Calculated properties

Formula & Space group & Case & Method & Result & experiment \\
\hline
BaLa$_{2}$ZnS$_{5}$ & I4/mcm & - & r²SCAN+rVV10 & incompressibility 65 GPa & - \\
Li2MnN2 & Ibam & - & HSE06 & calculated minimum vertical gap between the valence and conduction bands 2.14 eV & - \\
Bi2Fe4O9 & Pbam & compare: mixture & PBEsol against the same mixture relaxed again & formation energy with respect to competing phases (PBEsol) 15 meV per atom & - \\
Er$_{3}$Mn$_{2}$Co$_{7}$ & R$\bar{3}$m & (01$\bar{1}$2) face & r2SCAN & workfunction 3.54 eV & - \\
CuGe$_{12}$Si$_{16}$P$_{3}$ & P1 & B$_{i}$ defect & r2SCAN & relaxation volume of one B interstitial 11.6 Å3; net cell magnetic moment change ΔM for one added B atom 0.00 μB & - \\
Au$_{8}$Sn$_{3}$ & P$\bar{1}$ & - & r2SCAN & net spin moment 0.00 μ_B/atom & - \\
TaFe$_{2}$B$_{2}$ & I4/mmm & - & a learned potential, on slabs that it relaxed and DFT didn't & area-weighted surface energy of the Wulff shape (MLIP-relaxed slabs, no DFT relaxation) 3.236 J m-2; Wulff area fraction of the main facet family from slabs relaxed with a machine-learning potential but not with DFT 39 %; flatness of the Wulff construction from slabs optimized with a machine-learned interatomic potential and not with DFT 1; Wulff shape elongation (MLIP-relaxed slabs, no DFT relaxation) 1.07; ECS sphericity from MLFF-relaxed slabs without DFT relaxation 0.96 & - \\
Pr2CoAl4Si2 & I4/mmm & - & r2SCAN & volume per atom 19.2 Å³/atom & - \\
CaLa$_{2}$SnO$_{6}$ & R$\bar{3}$ & - & G0W0 with spin-orbit coupling & calculated bandgap 6.74 eV & - \\
Cs$_{2}$AgNbS$_{4}$ & Fddd & - & r2SCAN & formation energy -1.25 eV atom⁻¹ & - \\
CsCl-type NiSi & - & (221) face, no spin & r2SCAN & surface energy 0.53 J m-2 & - \\
kesterite Cu2GeS4Zn & I-4 & - & HSE06 & calculated bandgap 1.95 eV & band gap = 2.11 eV (10 K, optical transmission) \\
Li$_{3}$AgSn & R3m & - & r²SCAN+rVV10 & calculated bandgap 0.00 eV & - \\
Ti$_{4}$CO$_{5}$ & C2/m & (001) face & the study of adsorption in HSE06+D4 (starting from r²SCAN's structures) & adsorption energy of hydrogen from HSE06 with the D4 dispersion correction -0.54 eV & - \\
PdZn$_{4}$ & I4/m & - & r2SCAN & shear elastic modulus 43 GPa; elastic modulus (E) 115 GPa & - \\
wurtzite-stannite Cu$_{2}$CdGeS$_{4}$ & Pmn2$_{1}$ & - & an optimally tuned hybrid with spin-orbit coupling & calculated bandgap 1.87 eV & band gap = 2.05 eV (orthorhombic wurtzite-like, quoted from earlier experiment) \\